First-principles data

PBE+D3(BJ) run on WS₂ in No. 194, atomically thin sheet, 2 layers finished: calculated band gap E_g = 1.35 eV; vs lab value: WS2 (monolayer, P63/mmc): optical gap 1.96 eV (monolayer, 300 K, photoluminescence)
DFT-r2SCAN run on α-quartz GeO₂(0001) slab in No. 154, 9.5 Å film finished: calculated band gap E_g = 4.21 eV; vs lab value: bulk GeO2 (hexagonal, quartz type, P3121): band gap 6.6 eV
GW (G₀W₀@PBEsol) run on CsRbTeSe₄ in No. 8 finished: calculated band gap E_g = 1.62 eV
DFT-PBEsol run on CrZnTe₂(11-20) slab in No. 166, 3.9 Å film (remark: not the ground state) finished: calculated band gap E_g = 0.00 eV
HSE06@PBE run on wurtzite ZnS in P63mc, (11-20) surface, 7.6 Å film finished: calculated band gap E_g = 3.93 eV; vs lab value: bulk ZnS (2H, P63mc): band gap 3.91 eV (2 K, gap at Gamma)
DFT-PBEsol run on chalcopyrite ZnGeAs2 in I-42d (remark: doubtful: the gap is so narrow that the bands may be crossed or inverted) finished: calculated band gap E_g = 0.12 eV; vs lab value: band gap 1.15 eV (chalcopyrite, 300 K)
rev-vdW-DF2 run on Ti₂GeSi₃(0 0 1) slab in No. 13, 8.6 Å film finished: calculated band gap E_g = 0.00 eV
DFT-HSE06 run on monoclinic KH₂N in No. 11 finished: calculated band gap E_g = 3.42 eV
DFT (LDA) run on wurtzite ZnSe(10-10) slab, 13.8 Å film finished: calculated band gap E_g = 1.53 eV; vs lab value: bulk ZnSe (wurtzite, P63mc): band gap 2.8 eV (0 K, direct)
DFT (LDA) run on ZrMoCN in P3m1, (11-20) surface, 6.0 Å film finished: calculated band gap E_g = 0.00 eV
DFT-HSE06 run on YLuSe2F2 in R-3m, (11-20) surface, 4.0 Å film finished: calculated band gap E_g = 3.71 eV
DFT-r2SCAN run on CdTeMoO6 in P-421m, sheet, 2 layers finished: calculated band gap E_g = 3.40 eV; vs lab value: bulk CdTeMoO6 (tetragonal, P-421m): band gap 3.59 eV
DFT-HSE06 run on InGa₃As₂Sb₂(11-20) slab in No. 156, 10.7 Å film finished: calculated band gap E_g = 1.18 eV
DFT-PBE run on Sc3InAlN5 in I4mm, (110) surface, 8.9 Å film finished: calculated band gap E_g = 0.86 eV
DFT (LDA) run on VTaGeSi3 in P4mm finished: calculated band gap E_g = 0.00 eV
DFT-PBEsol run on In2Ga2BAlAs6 in Cm finished: calculated band gap E_g = 0.27 eV